First-principles data

Within hybrid DFT (HSE06), Sc6Cu4AlIn (I4/mmm) is found to have an average volume per atom of 18.6 Å^3/atom.
Within GFN1-xTB (tight binding), rhombohedral graphite (C) (-1.2% equibiaxial strain in (0001)) is found to have an average volume per atom of 8.4 Å^3/atom. Measurements on unstrained C (R-3m) find a volume of 8.74 Å³/atom (diffraction).
the Ca-Cd-Ga compound CaCdGa3 (#119) was studied in MS2, where its average volume per atom equals 20.7 Å^3/atom.
Within DFT-PBEsol, In3Al2GaP6 (C2/m) is found to have an average volume per atom of 18.2 Å^3/atom.
ordered Al0.5Ga0.5As0.5Sb0.5 (#9) was studied in DFT (LDA), where its average volume per atom equals 25.0 Å^3/atom.
the Nb-Au-Al compound NbAuAl2 (#123) was studied in PET-OMat-S (machine-learned potential), where its average volume per atom equals 16.4 Å^3/atom.
Within hybrid DFT (HSE06), HfS (hafnium sulfide) (#109) (-3% equibiaxial strain in (001)) is found to have an average volume per atom of 16.4 Å^3/atom.
Mg2Pb4Se5Te (P3m1) was studied in HISS, where its average volume per atom equals 35.0 Å^3/atom.